monoclinic Pa2VF11 (C2/c) by r²SCAN => energy of formation -3.85 eV per atom
cubic Zn2In (Fd-3m) by r²SCAN => energy of formation 0.10 eV per atom
infinite-layer CaCuO2 by r²SCAN => energy of formation -2.00 eV per atom
RbGeSbBr6 (P312) by r2SCAN+rVV10 => energy of formation -0.91 eV per atom
hexagonal GdRu2 (P63/mmc) by r²SCAN => energy of formation -0.26 eV per atom [observed: formation enthalpy -65.1 kJ/mol (powder, direct synthesis calorimetry)]
orthorhombic Sr3Sc2In9 (Immm) by r²SCAN => energy of formation -0.51 eV per atom
orthorhombic MnCoAlB2 (Amm2) by r²SCAN => energy of formation -0.33 eV per atom
L21 Au2ZrIn by r²SCAN => energy of formation -0.52 eV per atom
orthorhombic YRhAs (Pnma) by r²SCAN => energy of formation -1.23 eV per atom
Sc3Zr3In (P63/m) by r²SCAN => energy of formation -0.14 eV per atom
tetragonal TiPt5Be4 (P4/mmm) by r²SCAN => energy of formation -0.84 eV per atom
tetragonal ordered Hf0.25Zr0.75Rh (P4/mmm) by r²SCAN => energy of formation -0.82 eV per atom
tetragonal Ca3MgPd4 (P4/mmm) by r²SCAN => energy of formation -0.64 eV per atom
Rb2TcCl4F2 (C2/m) by r2SCAN+rVV10 => energy of formation -2.09 eV per atom
orthorhombic Li4Fe2O5 (Cmmm) by r2SCAN+U => energy of formation -1.95 eV per atom
FrCOF3 (P21/c) by r²SCAN => energy of formation -2.12 eV per atom
hexagonal ZnGaAl2 (P63/mmc) by r²SCAN => energy of formation 0.06 eV per atom
monoclinic Hg5In4Cl4 (C2/m) by r2SCAN+rVV10 => energy of formation -0.57 eV per atom
orthorhombic Ca2YS3 (Immm) by r²SCAN => energy of formation -2.38 eV per atom
tetragonal MgAg2Au5 (I4/mmm) by r²SCAN => energy of formation -0.24 eV per atom
CuMn3Cr2(PO4)6 (P1) by r2SCAN+U => energy of formation -2.19 eV per atom
hexagonal Ba3SrNb2O9 (P63/mmc) by r²SCAN => energy of formation -3.17 eV per atom
cubic Ra2LuCmO6 (Fm-3m) by r²SCAN => energy of formation -3.04 eV per atom
orthorhombic DyTeI (Pmmn) by r2SCAN+rVV10 => energy of formation -1.65 eV per atom